Simulation summary

When Mg₂Be₃STe₄ (space group R3m) is calculated with GGA-PBEsol, the bulk modulus B is 49 GPa. When Mn₂VAl₃ (space group P4/mmm) is calculated with GGA-PBEsol, the bulk modulus B is 145 GPa. We ran MACE-MPA-0 (machine-learned potential) on TaNb₅AsSb₅ (space group Imm2) and found that its bulk modulus B is 152 GPa. We ran Stillinger-Weber (force field) on CdHg₂ZnSTe₃ (space group Amm2) and found that its bulk modulus B is 49 GPa. When Sc₄RuIr₃ (space group I4/mmm) is calculated with PET-OMat-S (machine-learned potential), the bulk modulus B is 161 GPa. We ran HSE on MoRu4Al3 (space group P4/mmm) and found that its bulk modulus B is 255 GPa. When CuAgHgGeSe₃Te (space group P1) is calculated with PET-OMAD-S (machine-learned potential), the bulk modulus B is 52 GPa. We ran GGA-PBEsol on EuAg₂GaGe (space group I4mm) and found that its bulk modulus B is 78 GPa. When IrRhCdIn (space group F4̄3m) is calculated with HSE, the bulk modulus B is 178 GPa. We ran PET-OMat-S+D3(BJ) (machine-learned potential) on Pb2Ca2IBr7 (space group Cm) and found that its bulk modulus B is 14 GPa. We ran PET-MAD-S 1.6 (machine-learned potential) on LiYSeTe (space group P3m1) and found that its bulk modulus B is 35 GPa. We ran PET-OMat-S (machine-learned potential) on AuCu₃Zn₄ (space group P4/mmm) and found that its bulk modulus B is 111 GPa. We ran GGA-PBEsol on LaPtAs (space group P6₃/mmc) and found that its bulk modulus B is 113 GPa. We ran SevenNet-0 (machine-learned potential) on MnHfN₂ (space group P3m1) and found that its bulk modulus B is 170 GPa. We ran GGA-PBEsol on barium yttrium oxide (space group Fd3̄m) and found that its bulk modulus B is 113 GPa. When Na2GaAlO4 (space group I-4) is calculated with GGA-PBEsol, the bulk modulus B is 76 GPa. We ran GGA-PBEsol on ZrAu₄ (space group I4/m) and found that its bulk modulus B is 172 GPa. When Ba₂Cu₂HfSe₃S₂ (space group C2/m) is calculated with MACE-MPA-0 (machine-learned potential), the bulk modulus B is 47 GPa. We ran GGA-PBEsol on In₂GaAlSbP₃ (space group P1) and found that its bulk modulus B is 67 GPa. When MgCoSb (space group F4̄3m) is calculated with HISS, the bulk modulus B is 104 GPa. We ran GGA-PBEsol on LaZrNi₂ (space group Amm2) and found that its bulk modulus B is 86 GPa. When RuCuAl₂ (space group Fm3̄m) is calculated with r²SCAN, the bulk modulus B is 179 GPa. When Hf2Rh (space group P-3m1) is calculated with GGA-PBEsol, the bulk modulus B is 154 GPa. When Cu₂HgSiS₄ (space group Pc) is calculated with PET-OMat-S (machine-learned potential), the bulk modulus B is 69 GPa. We ran PET-MAD-S 1.6 (machine-learned potential) on YZrAs (space group P4/nmm) and found that its bulk modulus B is 76 GPa. When CaCdF₂Cl₂ (space group P2/m) is calculated with rVV10, the bulk modulus B is 28 GPa. When Ba4SbAs (space group P4/mmm) is calculated with HSE12, the bulk modulus B is 27 GPa. When barium metatantalate (space group P3̄1m) is calculated with GGA-PBEsol, the bulk modulus B is 96 GPa. We ran GGA-PBEsol on AlGa₃GeSb₂Te (space group Cm) and found that its bulk modulus B is 52 GPa. When In₄NPAs₂ (space group P4̄2m) is calculated with LDA, the bulk modulus B is 75 GPa. When zincblende titanium nitride is calculated with GGA-PBEsol, the bulk modulus B is 216 GPa. When TiN (Fm-3m) is measured, the bulk modulus is 282 GPa (powder, radial X-ray diffraction in a diamond-anvil cell at 54.7 degrees). We ran r²SCAN on EuAg₂Zn₂ (space group I4/mmm) and found that its bulk modulus B is 62 GPa.